{"formula": "1T-rhodium ditelluride", "xc": "PBEsol", "lowest optical phonon at the zone centre (negative if imaginary) [cm⁻¹]": 117.4}
{"formula": "HfNb2N3", "sg": "P2/m", "case": "at 10 GPa", "xc": "r2SCAN", "density of states within about 0.4 eV of the Fermi level [states/eV per atom]": 0.377}
{"formula": "MoTe2", "case": "sheet", "xc": "LDA", "mean distance to the nearest neighbour [Å]": 2.694, "height between the outermost atoms [Å]": 3.600, "lattice constant a [Å]": 3.471, "mean distance from the Te site to its 3 nearest neighbours [Å]": 2.694}
{"formula": "NiFeB₂", "sg": "#31", "case": "biaxially strained by -2.4% in the (001) plane", "xc": "PET-MAD-S 1.6 (machine-learned potential)", "energy relative to the unstrained cell [meV/atom]": 12.79, "mean in-plane stress, positive in tension [GPa]": -11.37}
{"formula": "Y₂K₂S₃O", "sg": "#6", "xc": "PBE0@PBE", "computed band gap [eV]": 4.2}
{"formula": "cubic SrSnO3", "sg": "Pm-3m", "xc": "PBE", "volume [Å³/atom]": 14, "expt.": "SrSnO3 (Pnma): volume 13.07 Å³/atom (diffraction)"}
{"formula": "Ge₂ZrSiN₄", "sg": "#82", "xc": "PBE", "volume [Å³/atom]": 15}
{"formula": "Pt₂ZnCaF₁₂", "sg": "#2", "xc": "PBEsol0", "computed smallest direct gap [eV]": 5.161}
{"formula": "ZrSi₃O₈", "sg": "#160", "case": "under an applied pressure of 0.5 GPa", "xc": "PET-OMAD-S+D3(BJ) (machine-learned potential)", "volume [Å³/atom]": 20}
{"formula": "stishovite (silicon dioxide)", "sg": "#136", "case": "uniaxially strained by -3.6% along [110], zero transverse strain", "xc": "GW (G0W0 from LDA)", "computed smallest direct gap [eV]": 8.529, "expt.": "unstrained SiO2 (P42/mnm): optical gap 8.75 eV (single crystal, 290 K, optical absorption threshold)"}
{"formula": "ordered Sn₀.₂₅Si₀.₇₅", "sg": "#42", "case": "biaxially strained by +0.75% in the (010) plane", "xc": "PBE", "energy relative to the unstrained cell [meV/atom]": 1.106, "mean in-plane stress, positive in tension [GPa]": 0.928}
{"formula": "Cd2Zn2SSe3", "sg": "Pm", "xc": "SevenNet-l3i5 (machine-learned potential)", "formation energy [eV/atom]": -0.7}